compound & space group & system & functional & remark & result & experimental value \\
\hline
TbPO4 & No. 141 & - & DFT (PBEsol) & - & highest phonon at Γ with LO-TO splitting 1158 cm⁻¹ & - \\
O3-LiVO2 & - & - & PBE+U & in its own antiferromagnetic order & net moment 0.00 μB per atom & - \\
BeAl2O4 & Pnma & - & HSEsol & - & electronic permittivity 2.97 & - \\
Tl3AsSe3 & R3m & - & optB88-vdW & - & bulk modulus 22 GPa & - \\
scheelite-type PbMoO4 & - & structure relaxed at the r²SCAN level & an optimally tuned hybrid with spin-orbit coupling & - & calculated band gap 3.96 eV & - \\
LaIn3 & No. 221 & - & r2SCAN meta-GGA & - & lattice constant a 4.767 Å & a = 4.739 Å \\
rhombohedral Sb2Te3 & - & r2SCAN-D4 optimized structure & r2SCAN meta-GGA & of the electrons alone, at long wavelengths & refractive index 6.00; birefringence 1.69 & refractive index = 9 (trigonal) \\
Tl2Te3 & Cc & - & DFT (PBEsol) & - & calculated band gap 0.20 eV & Tl2Te3 (C2/c): band gap = 0.68 eV \\
Ga4SnS7 & No. 7 & structure relaxed at the r²SCAN level & G0W0 from r2SCAN & - & calculated band gap 3.75 eV & band gap = 3.1 eV (monoclinic) \\
FeB-type ThSi & - & - & vdW-DF3-opt2 & - & volume 24.0 Å³ per atom & volume = 24.08 Å³/atom (diffraction) \\
rhombohedral S & R-3 & - & LAK & - & longitudinal speed of sound 3.24 km/s; transverse speed of sound 1.82 km/s; Debye temperature 197 K & S (α, Fddd): Debye temperature = 250 K \\
α-CuInSe2 & - & - & r2SCAN0 & - & elastic constant C33 83.3 GPa; elastic constant C44 35.0 GPa; elastic constant C66 34.3 GPa & - \\
Rh2O3 & R-3c & - & PET-MAD (a learned potential that was trained on r2SCAN), at its own relaxed structure and not DFT's & - & volume 10.6 Å³ per atom & - \\
Zn2MoO4(SeO3) & No. 4 & - & HSEsol & - & energy of formation -1.55 eV per atom & - \\
La4FeSb2Se10 & Pbcm & - & PBE+U & in its own antiferromagnetic order & net moment 0.00 μB per atom & - \\
rocksalt LiI & - & - & r2SCANh & - & volume 27.3 Å³ per atom & volume = 27.00 Å³/atom (diffraction) \\
Ga2SnGeS6 & Fdd2 & - & r2SCAN+rVV10 & - & calculated band gap 1.51 eV & - \\
langbeinite Tl2Cd2(SO4)3 & - & - & vdW-DF-cx & - & lattice constant a 10.317 Å & a = 10.385 Å (langbeinite) \\
monoclinic WO2 & No. 14 & - & r2SCAN meta-GGA & - & energy of formation -2.07 eV per atom & formation enthalpy = -589.6 kJ/mol (298 K, Kubaschewski thermochemical tables) \\
LaRu4Sb12 & No. 204 & - & r2SCAN+rVV10 & - & bulk modulus 108 GPa & bulk modulus = 98 GPa (filled skutterudite) \\
niter (KNO3) & - & - & DFT (PBE) & - & lattice constant a 6.659 Å; lattice constant b 5.497 Å; lattice constant c 9.292 Å & a = 5.41 Å (oP20, on the paper's own axes) \\
cubic Sc2O3 & - & - & r2SCAN+D4 & - & bulk modulus 185 GPa & bulk modulus = 188 GPa (isothermal) \\
η-TiNi3 & P63/mmc & - & HSEsol & - & elastic constant C33 422 GPa; elastic constant C44 98.9 GPa; elastic constant C66 124 GPa & - \\
Ba3Bi2TeO9 & No. 165 & - & HSE06 hybrid DFT & - & calculated least direct gap 3.27 eV & - \\
LiClO4 & No. 62 & - & DFT (PBE) & - & lattice constant a 8.763 Å; lattice constant b 7.063 Å; lattice constant c 4.966 Å & a = 8.657, b = 6.913, c = 4.832 Å (diffraction, on the paper's own axes) \\
Ni4B3 & Pnma & - & revPBE & - & volume 8.6 Å³ per atom & volume = 8.36 Å³/atom (diffraction) \\
hexagonal FeGe & P6/mmm & - & HSEsol & - & volume 15.0 Å³ per atom & FeGe (P213): volume = 12.89 Å³/atom (diffraction) \\
alpha-Bi2O2(SeO3) & - & - & HSEsol & of the electrons alone, at long wavelengths & refractive index 2.11; birefringence 0.116 & - \\
C16 Zr2Ni & - & - & PET-OMAD, Reuss's bound at 300 K, on a structure that the potential relaxed and DFT didn't & - & bulk modulus 112 GPa & bulk modulus = 119 GPa (CuAl2 type (C16), extrapolated to 0 K) \\
CsSc(SeO3)2 & No. 62 & structure relaxed at the r²SCAN level & HSE06 hybrid DFT & - & calculated band gap 5.86 eV & optical gap = 5.2 eV (298 K, UV-vis diffuse reflectance) \\
Na2ZnGe2S6 & No. 9 & - & BEEF-vdW & - & volume 24.4 Å³ per atom & volume = 22.68 Å³/atom (293 K, diffraction) \\
CeOs4P12 & Im-3 & - & r2SCAN+D4 & - & calculated band gap 0.23 eV & optical gap = 0.3 eV (filled skutterudite, optical) \\